{"compound": "Mo3ReS6Se2", "space_group": "P3m1", "method": "LDA", "magnetic moment per atom [μB/atom]": 0.00}
{"compound": "HfS2 (hafnium sulfide)", "system": "sheet", "method": "RPBE", "hole conductivity effective mass (directional harmonic mean) [mₑ]": 0.266}
{"compound": "CdTeMoO6", "system": "sheet", "method": "PBE0@PBE", "theoretical lowest direct band-gap energy E_dir [eV]": 5.566}
{"compound": "α-Co", "method": "PET-OMat-S (machine-learned potential)", "V/N [Å³/atom]": 10.8, "measured": "volume 11.07 Å³/atom (diffraction)"}
{"compound": "GeCuPF", "space_group": "P4/mmm, #123", "system": "on the lattice of SnCuPF", "method": "PET-MAD-S 1.6 (machine-learned potential)", "VRH shear modulus G [GPa]": 26.48, "VRH Young's modulus [GPa]": 64.34, "stiffness matrix element C11 [GPa]": 59.46, "stiffness matrix element C12 [GPa]": -8.78, "stiffness matrix element C13 [GPa]": 30.48, "stiffness matrix element C33 [GPa]": 226.5}
{"compound": "Ga3PAs2", "space_group": "Cm", "system": "-2% uniaxial strain along [010]", "method": "GFN1-xTB (tight binding)", "energy difference ΔE with respect to the unstrained lattice [meV per atom]": 2.545, "uniaxial tensile stress (negative in compression) [GPa]": -1.814}
{"compound": "Ba2ZrTiO6 (barium zirconium titanium oxide)", "space_group": "P4mm, #99", "system": "+1% biaxial strain in the (001) plane", "method": "GGA-PBE", "electron effective mass [mₑ]": 0.67}
{"compound": "Zn-Mg compound Zn7Mg", "space_group": "P-6m2, #187", "method": "PET-OMat-S (machine-learned potential)", "VRH shear modulus G [GPa]": 22.37, "VRH Young's modulus [GPa]": 60.15, "stiffness matrix element C11 [GPa]": 88.92, "stiffness matrix element C12 [GPa]": 42.82, "stiffness matrix element C13 [GPa]": 57.89, "stiffness matrix element C33 [GPa]": 88.72}
{"compound": "RbAlSiO4", "space_group": "P63, #173", "method": "SevenNet-l3i5 (machine-learned potential)", "minimum optical phonon frequency ω_min at the Γ point (imaginary modes negative) [1/cm]": 63.70}
{"compound": "AlAsO4", "space_group": "P-421m, #113", "method": "GGA-PBEsol", "V/N [Å³/atom]": 9.2, "measured": "AlAsO4 (P3121): volume 13.61 Å³/atom (173 K, diffraction)"}
{"compound": "Ca2MnGaF9 (calcium manganese gallium fluoride)", "space_group": "P21, #4", "method": "r²SCAN", "theoretical lowest unoccupied minus highest occupied band energy on the Brillouin-zone sampling grid (can exceed the band gap, 0 if smaller than 0.1 eV) [eV]": 3.36}
{"compound": "GeZn3O4", "space_group": "P3m1, #156", "method": "SevenNet-0 (machine-learned potential)", "stiffness matrix element C11 [GPa]": 126.8, "stiffness matrix element C12 [GPa]": 105.8, "stiffness matrix element C13 [GPa]": 67.86, "stiffness matrix element C33 [GPa]": 160.4, "stiffness matrix element C44 [GPa]": -237.2}